## PdRhSe4 (space group P2/m)
r²SCAN results
volume: 20.2 Å³ per atom

## Gd₄AuBi₃ (space group Pm3̄m)
r²SCAN results
magnetic moment: 3.75 μB per atom

## CuZn₂GaTe₄ (space group Pmn2₁)
HSE results
theoretical least direct gap: 1.75 eV

## NbCoP (space group Pnma)
r²SCAN results
largest atomic moment: 0.74 μB
magnetisation: 0.23 T
size of the spin polarisation at Fermi level: 17 %
lead of parallel spins over the best other order: 20 meV per magnetic atom

## YRu (space group Pm3̄m)
r²SCAN results
density: 8.09 g/cm³
energy above competing phases: 32 meV/atom
cohesive energy: 5.50 eV/atom
states at Fermi level: 0.60 per eV per atom

## KCrSe2 (space group R-3m)
r²SCAN results
remark: the magnetic order is undecided
largest atomic moment: 3.01 μB
magnetisation: 0.37 T
lead of parallel spins over the best other order: 0.0 meV per magnetic atom
experiment: saturation moment per atom = 0.6825 μB (in a saturating field, 2 K, vibrating-sample magnetometry)

## PdSCl₂ (space group P1̄)
r2SCAN+rVV10 results
density: 3.91 g/cm³
energy above competing phases: 14 meV/atom
cohesive energy: 3.07 eV/atom

## wolframite-type FeNbO₄
r2SCAN+rVV10 results
magnetic moment: 0.00 μB per atom

## KSiBO₄ (space group R3̄m)
r2SCAN+rVV10 results
bulk modulus: 103 GPa

## LiFeO(AsO4) (space group P2/c)
r2SCAN+U results
volume: 11.8 Å³ per atom

## MnCrWO₆ (space group P4₂nm)
r2SCAN+U results
volume: 10.6 Å³ per atom

## TiVGaN (space group P3̄m1)
r²SCAN results
bulk modulus: 182 GPa

## Eu₂FeP₂ (space group Ibam)
r²SCAN results
formation energy: -1.06 eV per atom

## HfBe₂ (space group P6/mmm)
r²SCAN results
density: 8.33 g/cm³
energy above competing phases: 3 meV/atom
cohesive energy: 4.85 eV/atom
states at Fermi level: 0.49 per eV per atom
experiment: density = 8.322 g/cm³ (X-ray density)

## PbMn2O4 (space group C2221)
r2SCAN+U+rVV10 results
formation energy: -1.75 eV per atom

## BaFe₂O₄ (space group R3)
r2SCAN+U results
density: 4.20 g/cm³
energy above competing phases: 95 meV/atom
experiment: BaFe2O4 (hexagonal, P63/mmc): density = 4.78 g/cm³ (298 K, X-ray)